At the PET-MAD-S 1.6 (machine-learned potential) level, rhombohedral Ga3In2NAs4 (space group R3m) shows an elastic constant C44 of 31.38 GPa, a Poisson's ratio (Hill average) of 0.272, a Vickers hardness (empirical estimate) of 5.585 GPa, a longitudinal speed of sound in a polycrystal of 4.588 km/s, a transverse speed of sound in a polycrystal of 2.569 km/s and an elastic Debye temperature of 302.5 K.
At the PBE+D3(BJ) level, beta-tritin tetranitride shows an elastic constant C44 of 36.82 GPa, a Poisson's ratio (Hill average) of 0.376, a Vickers hardness (empirical estimate) of 4.336 GPa, a longitudinal speed of sound in a polycrystal of 5.006 km/s, a transverse speed of sound in a polycrystal of 2.231 km/s and an elastic Debye temperature of 291.8 K. When Sn3N4 (Fd-3m) is measured, the nanoindentation hardness is 13 GPa (polycrystal, load 0.003 N, nanoindentation).
According to PET-OMat-S (machine-learned potential), Ir5Ni (space group P-6m2) has an elastic constant C44 of 75.91 GPa, a Poisson's ratio (Hill average) of 0.330, a longitudinal speed of sound in a polycrystal of 4.832 km/s, a transverse speed of sound in a polycrystal of 2.432 km/s and an elastic Debye temperature of 336.5 K.
At the MACE-MPA-0 (machine-learned potential) level, rhombohedral AlIn3O6 (space group R3) shows an elastic constant C44 of 71.91 GPa, a Poisson's ratio (Hill average) of 0.301, a longitudinal speed of sound in a polycrystal of 6.383 km/s, a transverse speed of sound in a polycrystal of 3.403 km/s and an elastic Debye temperature of 495.8 K.
At the PET-OMAD-S (machine-learned potential) level, trigonal AlWN2 (space group P3m1) shows an elastic constant C44 of 73.92 GPa, a Poisson's ratio (Hill average) of 0.335, a longitudinal speed of sound in a polycrystal of 6.470 km/s, a transverse speed of sound in a polycrystal of 3.223 km/s and an elastic Debye temperature of 483.8 K.
At the MACE-MPA-0 (machine-learned potential) level, BaSr2Ge3O9 (space group P4/mmm) shows an elastic constant C44 of 142.9 GPa, a Poisson's ratio (Hill average) of 0.216, a longitudinal speed of sound in a polycrystal of 7.008 km/s, a transverse speed of sound in a polycrystal of 4.219 km/s and an elastic Debye temperature of 609.7 K.
At the DFT-PBEsol level, CuAu-ordered CuInS2 (space group P-4m2) (remark: doubtful) shows an elastic constant C44 of 35.01 GPa, a Poisson's ratio (Hill average) of 0.346, a longitudinal speed of sound in a polycrystal of 4.761 km/s, a transverse speed of sound in a polycrystal of 2.310 km/s and an elastic Debye temperature of 281.1 K. Experimentally, CuInS2 (I-42d) has a Debye temperature of 273 K (calorimetric, low-temperature heat capacity).
According to PET-OMat-S+D3(BJ) (machine-learned potential), tetragonal Ga3InN4 (space group P-4m2) has an elastic constant C44 of 120.8 GPa, a Poisson's ratio (Hill average) of 0.264, a Vickers hardness (empirical estimate) of 13.47 GPa, a longitudinal speed of sound in a polycrystal of 6.640 km/s, a transverse speed of sound in a polycrystal of 3.758 km/s and an elastic Debye temperature of 536.2 K.
At the PET-MAD-S 1.6 (machine-learned potential) level, ZrAl (space group P4/mmm) shows an elastic constant C44 of 88.50 GPa, a Poisson's ratio (Hill average) of 0.279, a longitudinal speed of sound in a polycrystal of 5.880 km/s, a transverse speed of sound in a polycrystal of 3.256 km/s and an elastic Debye temperature of 403.3 K.
At the PET-OMat-S (machine-learned potential) level, tetragonal NbTiZrN3 (space group I4mm) shows an elastic constant C44 of 68.35 GPa.
According to AM05, Ir3Ga (space group Pm-3m) has an elastic constant C44 of 153.3 GPa, a Poisson's ratio (Hill average) of 0.354, a longitudinal speed of sound in a polycrystal of 4.815 km/s, a transverse speed of sound in a polycrystal of 2.286 km/s and an elastic Debye temperature of 317.5 K.
At the PET-OMAD-S (machine-learned potential) level, trigonal ZnHgCdTe3 (space group P3m1) shows an elastic constant C44 of 12.29 GPa, a Poisson's ratio (Hill average) of 0.350, a longitudinal speed of sound in a polycrystal of 3.057 km/s, a transverse speed of sound in a polycrystal of 1.470 km/s and an elastic Debye temperature of 154.6 K.
According to SevenNet-l3i5 (machine-learned potential), RuIrCuNi (space group P4mm) has an elastic constant C44 of 120.3 GPa, a Poisson's ratio (Hill average) of 0.348, a longitudinal speed of sound in a polycrystal of 5.134 km/s, a transverse speed of sound in a polycrystal of 2.478 km/s and an elastic Debye temperature of 353.0 K.
At the MACE-MPA-0 (machine-learned potential) level, trigonal NiRu2Ge2Si (space group P3m1) shows an elastic constant C44 of 12.00 GPa, a Poisson's ratio (Hill average) of 0.475, a longitudinal speed of sound in a polycrystal of 4.863 km/s, a transverse speed of sound in a polycrystal of 1.062 km/s and an elastic Debye temperature of 152.9 K.
At the DFT-r2SCAN level, B2 MgLa shows an elastic constant C44 of 37.61 GPa, a Poisson's ratio (Hill average) of 0.247, a longitudinal speed of sound in a polycrystal of 3.822 km/s, a transverse speed of sound in a polycrystal of 2.215 km/s and an elastic Debye temperature of 231.8 K.
According to PET-OMat-S (machine-learned potential), trigonal AlGa5Sb6 (space group P31m) has an elastic constant C44 of 23.96 GPa, a Poisson's ratio (Hill average) of 0.242, a Vickers hardness (empirical estimate) of 4.165 GPa, a longitudinal speed of sound in a polycrystal of 3.992 km/s, a transverse speed of sound in a polycrystal of 2.328 km/s and an elastic Debye temperature of 247.2 K.
According to DFT-r2SCAN, tetragonal CuO (copper monoxide) (space group P42/mmc) (keeping the AgO lattice) has an elastic constant C44 of -18.63 GPa.
At the MACE-MPA-0 (machine-learned potential) level, trigonal ZnCdBeS3 (space group P3m1) shows an elastic constant C44 of 21.76 GPa, a Poisson's ratio (Hill average) of 0.319, a longitudinal speed of sound in a polycrystal of 4.998 km/s, a transverse speed of sound in a polycrystal of 2.575 km/s and an elastic Debye temperature of 315.8 K.
At the SevenNet-0 (machine-learned potential) level, Ta5NbN6 (space group P-6) shows an elastic constant C44 of 108.5 GPa.
According to DFT (LDA), TiNi2Al (space group Fm-3m) has an elastic constant C44 of 107.5 GPa, a Poisson's ratio (Hill average) of 0.332, a longitudinal speed of sound in a polycrystal of 6.644 km/s, a transverse speed of sound in a polycrystal of 3.335 km/s and an elastic Debye temperature of 485.9 K. In the lab, TiNi2Al (Fm-3m) shows a Debye temperature of 411 K (Heusler).
At the MACE-MPA-0 (machine-learned potential) level, tetragonal Al5Ni (space group P4/mmm) shows an elastic constant C44 of 30.97 GPa, a Poisson's ratio (Hill average) of 0.349, a longitudinal speed of sound in a polycrystal of 6.378 km/s, a transverse speed of sound in a polycrystal of 3.068 km/s and an elastic Debye temperature of 416.4 K.
At the PET-OMat-S (machine-learned potential) level, TaAl (space group P4/mmm) shows an elastic constant C44 of 99.17 GPa, a Poisson's ratio (Hill average) of 0.344, a longitudinal speed of sound in a polycrystal of 4.668 km/s, a transverse speed of sound in a polycrystal of 2.277 km/s and an elastic Debye temperature of 297.4 K.
At the DFT-PBE level, cubic SnAuNi2 (space group Fm-3m) shows an elastic constant C44 of 60.84 GPa and a Poisson's ratio (Hill average) of 0.416.
According to DFT-PBEsol, Ga2NP (space group P3m1) has an elastic constant C44 of 51.58 GPa.